Computed values

| Compound | Symmetry | System | Theory | Remark | Result | measured |
|---|---|---|---|---|---|---|
| TaNb2ReS8 | P2/m | - | r2SCAN+D3(BJ) | - | theoretical density 5.866 g cm⁻³; mean distance to the closest neighbouring atom 2.439 Å; a 5.729 Å; lattice parameter b 3.311 Å; unit-cell edge length c 12.23 Å; β (conventional cell) 98.82 degrees | - |
| rhodium silicide Rh3Si2 | P-3m1 | ε_biax = -2% in the (0001) plane | DFT-r2SCAN | - | lowest ω_opt(Γ) (< 0 if imaginary) 184.4 cm⁻¹ | - |
| SiGeN2O | P21 | ε_biax = +2% in the (100) plane | GLLB-SC | - | electron effective mass m* 0.43 m0 | - |
| trigonal Te | P3221 | ε_biax = -1.6% in the (0001) plane | r2SCAN+D3(BJ) | without LO-TO splitting | highest phonon wavenumber at q = 0 (without LO–TO splitting) 136 cm⁻¹ | unstrained Te (crystalline tellurium, P3121): highest zone-centre phonon = 142 cm⁻¹ (Raman scattering) |
| cadmium gold antimonide CdAuSb | P4/nmm | - | DFT-PBEsol | - | density of states at the Fermi level 0.330 states/eV per atom | - |
| MnGa4 | Im-3m | -1.2% biaxial strain in the (001) plane | PET-OMat-S (machine-learned potential) | - | E_strain 2.694 meV/atom; average in-plane stress (tensile positive) -2.018 GPa | - |
| indium gallium antimonide In2GaSb3 | I-4m2 | - | DFT-PBE | - | atomic volume 34.3 Å^3/atom | - |
| ordered GaTe0.5Se0.5 | R3m | under an applied pressure of 4 GPa | PBE+D3(BJ) | - | atomic volume 24.7 Å^3/atom | - |